Calculated properties

Calculations on Sr$_{6}$Ti$_{5}$IrV$_{11}$MoO$_{48}$ (space group P1, no. 1) with HSE06 yield a computed band gap of 2.1 eV.
Calculations on VCu$_{7}$P$_{4}$ (space group P$\bar{4}$3m, no. 215) with HSE06 yield a computed band gap of 0.0 eV.
Calculations on orthorhombic BiBO with HSE06+D3 yield a computed band gap of 5.5 eV. When BiB3O6 (C2) is measured, the band gap is 4.55 eV (single crystal).
With r2SCAN+rVV10, we obtain for Ba5(BO3)3Br (space group P21) a computed band gap of 4.1 eV.